Computed values

GGA-PBE gives Pb2HfTiO6 (P4/mmm) a density of 9.072 g/cm³, a mean distance to the nearest neighbour of 2.172 Å, a lattice constant a of 5.736 Å and a lattice constant c of 4.098 Å.
GGA-PBE predicts that Ca2LaIrO6 (R-3) has a density of 5.839 g/cm³, a mean distance to the nearest neighbour of 2.110 Å, a lattice constant a of 5.968 Å, a lattice constant c of 14.03 Å and a mean distance from the Ca site to its 12 nearest neighbours of 2.928 Å.
GGA-PBEsol predicts that SrPbSn2O6 (I-42m) has a density of 7.804 g/cm³, a mean distance to the nearest neighbour of 2.168 Å, a lattice constant a of 5.681 Å, a lattice constant c of 8.283 Å and a mean distance from the Sn site to its 6 nearest neighbours of 2.062 Å.
DFT-LDA gives MgGe2O4 (Imma) a density of 4.937 g/cm³, a mean distance to the nearest neighbour of 1.915 Å, a lattice constant a of 5.622 Å, a lattice constant b of 6.859 Å, a lattice constant c of 8.148 Å and a mean distance from the Ge site to its first shell of neighbours of 1.996 Å.
GGA-PBEsol predicts that scandium oxide (Sc2O3) (R-3c) has a density of 3.981 g/cm³, a mean distance to the nearest neighbour of 2.056 Å, a lattice constant a of 5.312 Å, a lattice constant c of 14.12 Å and a mean distance from the Sc site to its 6 nearest neighbours of 2.119 Å. As measured, Sc2O3 (body-centred cubic, Ia-3) has a density of 3.864 g/cm³.
GGA-PBE gives C14 Laves phase TiFe2 (P6_3/mmc) a density of 6.931 g/cm³, a mean distance to the nearest neighbour of 2.500 Å, a lattice constant a of 4.769 Å, a lattice constant c of 7.761 Å and a mean distance from the Ti site to its 16 nearest neighbours of 2.822 Å. Experiment gives it a = 4.769 Å (C14 (MgZn2 type), 298 K).
GGA-PBEsol gives Ga4NP2As (R3m) a density of 4.829 g/cm³, a mean distance to the nearest neighbour of 2.218 Å, a lattice constant a of 3.734 Å, a lattice constant c of 36.71 Å and a mean distance from the Ga site to its first shell of neighbours of 2.287 Å.
GGA-PBEsol gives chromium disulfide (CrS2) (Pnnm) a density of 4.706 g/cm³, a mean distance to the nearest neighbour of 2.232 Å, a lattice constant a of 4.871 Å, a lattice constant b of 5.623 Å, a lattice constant c of 2.992 Å and a mean distance from the Cr site to its 6 nearest neighbours of 2.252 Å.
GGA-PBEsol predicts that Cd2HgSe3 (I-4m2) has a density of 6.431 g/cm³, a mean distance to the nearest neighbour of 2.642 Å, a lattice constant a of 4.327 Å, a lattice constant c of 18.27 Å and a mean distance from the Hg site to its 4 nearest neighbours of 2.658 Å.
GGA-PBE gives LaMg2B (P6_222) a density of 3.767 g/cm³, a mean distance to the nearest neighbour of 2.550 Å, a lattice constant a of 6.071 Å, a lattice constant c of 8.217 Å and a mean distance from the Mg site to its 2 nearest neighbours of 2.299 Å.
GGA-PBE predicts that CaPd2Ge2 (I4/mmm) has a density of 6.863 g/cm³, a mean distance to the nearest neighbour of 2.684 Å, a lattice constant a of 4.361 Å, a lattice constant c of 10.13 Å and a mean distance from the Pd site to its 4 nearest neighbours of 2.522 Å. Measurements on it find a = 4.322, c = 9.967 Å (ThCr2Si2-type tetragonal, 300 K, powder XRD).
GGA-PBEsol gives zinc oxide (ZnO) (F-43m) (-3% isotropic strain within the (110) plane) a density of 5.875 g/cm³, a mean distance to the nearest neighbour of 1.958 Å, a shortest distance from O to its first shell of neighbours of 1.958 Å, a longest distance from O to its first shell of neighbours of 1.958 Å and a strain normal to the (110) plane of 3.225 %. Measurements on unstrained ZnO (wurtzite, P63mc) find a density of 5.67 g/cm³ (300 K).
GGA-PBEsol predicts that TiNiSi-type LaPtSn has a density of 10.73 g/cm³, a mean distance to the nearest neighbour of 2.847 Å, a lattice constant a of 7.498 Å, a lattice constant b of 4.654 Å, a lattice constant c of 8.032 Å and a mean distance from the La site to its 16 nearest neighbours of 3.469 Å. When it is measured, a = 7.559, b = 4.66, c = 8.05 Å (diffraction, on the paper's own axes).
GGA-PBEsol gives ScMnSi (P-62m) (opposite spins on successive (0001) layers) a density of 4.676 g/cm³ and a mean distance to the nearest neighbour of 2.532 Å. Experiment gives ScMnSi (Fe2P type, P-62m) a density of 4.44 g/cm³ (X-ray density, X-ray diffraction).
r²SCAN gives Zn3InScO6 (R3m) a density of 5.430 g/cm³, a mean distance to the nearest neighbour of 1.993 Å, a lattice constant a of 3.390 Å, a lattice constant c of 41.65 Å and a mean distance from the Sc site to its 6 nearest neighbours of 2.184 Å.
GGA-PBE predicts that HfZrTa2O8 (Pmmm) has a density of 8.398 g/cm³, a mean distance to the nearest neighbour of 2.064 Å, a lattice constant a of 3.132 Å, a lattice constant b of 6.920 Å, a lattice constant c of 6.930 Å and a mean distance from the Ta site to its 6 nearest neighbours of 2.075 Å.
GGA-PBE predicts that ruthenium monosilicide (RuSi) (Fm-3m) has a density of 7.361 g/cm³, a mean distance to the nearest neighbour of 2.442 Å, a lattice constant a of 4.885 Å and a shortest distance from Ru to another atom of 2.442 Å. In the lab, RuSi (FeSi type, P213) shows a density of 8.25 g/cm³.
DFT-LDA gives Sr2TiSnO6 (P4/mmm) a density of 5.915 g/cm³, a mean distance to the nearest neighbour of 2.111 Å, a lattice constant a of 5.573 Å, a lattice constant c of 3.958 Å and a mean distance from the Ti site to its 6 nearest neighbours of 1.939 Å.
GGA-PBEsol gives Sc2In2BN5 (R3m) a density of 6.281 g/cm³, a mean distance to the nearest neighbour of 2.167 Å, a lattice constant a of 3.117 Å, a lattice constant c of 37.74 Å and a mean distance from the B site to its 6 nearest neighbours of 2.022 Å.
GGA-PBE predicts that NiAs (Fm-3m) has a density of 7.459 g/cm³, a mean distance to the nearest neighbour of 2.459 Å, a lattice constant a of 4.918 Å and a shortest distance from Ni to another atom of 2.459 Å. Experiment gives NiAs (P63/mmc) a density of 7.78 g/cm³.
GGA-PBEsol gives wurtzite gallium arsenide (P6_3mc) a density of 5.305 g/cm³, a mean distance to the nearest neighbour of 2.447 Å, a lattice constant a of 3.988 Å, a lattice constant c of 6.574 Å and a mean distance from the As site to its 4 nearest neighbours of 2.450 Å. Measurements on GaAs (P63mc) find a = 3.989, c = 6.564 Å (powder). Measurements on GaAs (zincblende, F-43m) find a density of 5.36 g/cm³.
r²SCAN predicts that lithium zinc antimonide (LiZnSb) (P4/nmm) has a density of 5.151 g/cm³, a mean distance to the nearest neighbour of 2.783 Å, a lattice constant a of 4.280 Å, a lattice constant c of 6.830 Å and a mean distance from the Li site to its 9 nearest neighbours of 3.064 Å. As measured, LiZnSb (GaGeLi type, P63mc) has a density of 5.222 g/cm³.
r²SCAN predicts that Pb3Ge7C2 (Cm) has a density of 6.996 g/cm³, a mean distance to the nearest neighbour of 2.302 Å, a lattice constant a of 16.59 Å and a lattice constant b of 3.478 Å.
GGA-PBEsol gives PtNiSi4 (R-3m) a density of 6.952 g/cm³, a mean distance to the nearest neighbour of 2.365 Å, a lattice constant a of 3.955 Å, a lattice constant c of 38.73 Å and a mean distance from the Pt site to its 8 nearest neighbours of 2.474 Å.